Simulation summary

crystal  symmetry  system  method  remark  result  experiment
HgZnTe$_2$  P-4m2, No. 115  -  Stillinger-Weber (force field)  -  shear modulus (Hill average) 16.64 GPa; Young's modulus (Hill average) 44.67 GPa; elastic constant C11 75.87 GPa; elastic constant C12 30.48 GPa; elastic constant C13 37.06 GPa; elastic constant C33 63.31 GPa  -
HfO$_2$  -  sheet, +2.4% in-plane biaxial strain  GGA-PBEsol  -  energy relative to the unstrained cell 21.45 meV/atom; mean in-plane stress, positive in tension 4.562 N/m  -
In$_4$SbBi$_3$  Amm2, No. 38  -  GGA-PBEsol  -  volume 28.9 Å³ per atom  -
Pt$_3$Al$_4$  C2/m, No. 12  -  GGA-PBEsol  -  density 9.722 g/cm³; mean distance to the nearest neighbour 2.464 Å; lattice constant a 11.11 Å; lattice constant b 3.990 Å; lattice constant c 5.653 Å; β of the conventional cell 109.1 °  -
Ta$_5$MoC$_6$  C2/m, No. 12  -  LDA  -  density of states within about 0.4 eV of the Fermi level 0.338 states/eV per atom  -
LiBiZrTiO$_6$  Cm, No. 8  -  r²SCAN  -  formation energy -2.68 eV per atom  -
BaCaHf2O6  P4/mmm  -  GGA-PBE  -  formation energy -3.25 eV per atom  -
VMn$_5$Co$_4$  P4/mmm, No. 123  -  PET-OMat-S (machine-learned potential)  without LO-TO splitting  highest zone-center phonon 296 cm⁻¹  -
Tl$_2$SnPbI$_6$  P4/mmm, No. 123  -  GGA-PBE  -  hole mass (harmonic mean over directions) 0.058 m_e  -
Cd$_2$MnSeTe$_2$  Imm2, No. 44  -3% (001) biaxial strain  GGA-PBEsol  doubtful: the gap is so narrow that the bands may be inverted  electron effective mass 0.06 electron masses  -
In$_2$PI  P3m1, No. 156  under 3 GPa pressure  PBE+D3(BJ)  -  lattice constant a 4.006 Å; lattice constant c 22.62 Å; density 6.141 g/cm³; mean distance to the nearest neighbour 2.827 Å; shortest distance from In to its first shell of neighbours 2.462 Å; longest distance from In to its first shell of neighbours 3.154 Å  -
Al$_3$GaN$_4$  Pm-3m, No. 221  -  PET-OMat-S (machine-learned potential)  -  volume 8.8 Å³ per atom  -
Heusler Ni$_2$ZnGe  -  under 1.5 GPa pressure  GGA-PBEsol  -  density of states within about 0.2 eV of the Fermi level 0.464 states/eV per atom; mean Fermi velocity 6.510 10⁵ m/s  -
1T-HfSe2  P-3m1  -  vdW-DF-C09  -  lowest optical phonon at the zone centre (negative if imaginary) 100.3 cm⁻¹  -
Mo4S7Se  P3m1  -  HSE06@PBE  -  calculated band gap 1.10 eV  -
B1 PbSe  -  -  MS2  -  volume 28.7 Å³ per atom  volume = 28.71 Å³/atom (diffraction)
Sb$_2$Sr$_2$ZnFe$_2$O$_8$  I4/mmm, No. 139  -  optB88-vdW  doubtful: the average over energy may be far from the value at the Fermi level itself, and can even change the other way  density of states within about 0.4 eV of the Fermi level 0.305 states/eV per atom; spin polarisation near the Fermi level -47.36 %  -
Cs₄InVP₄  I222, No. 23  [010]–[100] shear strain: +2.25%  PBE+SOC  -  calculated band gap 0.17 eV  -
K$_2$RbBiCl$_6$  Fm-3m, No. 225  -  GGA-PBE  -  formation energy -1.56 eV per atom  -
Ca$_3$Ag$_3$PAs$_2$  P-6, No. 174  -  GGA-PBEsol  -  bulk modulus 73 GPa  -
fct PtFe  -  -  PW91  -  calculated band gap 0.00 eV  -
InAlSb$_2$  P-4m2, No. 115  -1% uniaxial deformation along [100]  GGA-PBEsol  without LO-TO splitting  highest zone-center phonon 310 cm⁻¹  -
MoW$_3$  Fm-3m, No. 225  under biaxial strain of +2% in the (001) plane, other dimensions fixed  PET-MAD-S 1.6 (machine-learned potential)  -  energy relative to the unstrained cell 19.99 meV/atom; mean in-plane stress, positive in tension 9.765 GPa  -
Zn$_2$SeTe  R3m, No. 160  uniaxially strained by +3% along [0001], zero transverse strain  HSE06@PBE  -  calculated band gap 1.19 eV  unstrained ZnSe0.5Te0.5 (alloy, F-43m): band gap = 2.3 eV
Ca$_3$MgF$_8$  Cmmm, No. 65  -  AM05  -  volume 12.8 Å³ per atom  -
In$_2$SiS  R3m, No. 160  -  SevenNet-0 (machine-learned potential)  without LO-TO splitting  highest zone-center phonon 294 cm⁻¹  -
InGaSe2  R3m  +3% uniaxial strain along [1-100]  PET-OMAD-S+D3(BJ) (machine-learned potential)  -  lowest optical phonon at the zone centre (negative if imaginary) 42.59 cm⁻¹  -
Hg$_2$Fe$_2$OF$_6$  Fd-3m, No. 227  -  r²SCAN  -  largest spin moment on one atom 3.890 μB  -
WMoSe$_4$  -  sheet, in the WMoS$_4$ lattice  GGA-PBE  -  electron effective mass 0.61 electron masses  -
CoGe  Pm-3m  -  r²SCAN  -  density of states within about 0.2 eV of the Fermi level 0.257 states/eV per atom; spin polarisation near the Fermi level 30.80 %; largest spin moment on one atom 0.979 μB  -
ZnO  -  -  r2SCAN+rVV10  -  bulk modulus 154 GPa  bulk modulus = 142.56 GPa (wurtzite, single crystal, 298 K, adiabatic, Hill average, ultrasonic pulse)
Na2CdSe2O6  R-3m  -  MACE-MPA-0 (machine-learned potential)  doubtful: the cell is unstable against strain in DFT  elastic constant C11 72.77 GPa; elastic constant C12 45.54 GPa; elastic constant C13 10.71 GPa; elastic constant C33 45.82 GPa; elastic constant C44 -47.86 GPa  -